Computed values

Crystal & Space group & System & Functional & Cell volume per atom [Å3/atom] & measured \\
\hline
Zr2N2S & P63/mmc & at 4.5 GPa & DFT (PBEsol) & 13.9 & Zr2N2S (P63/mmc) at ambient pressure: volume 14.47 Å³/atom (diffraction) \\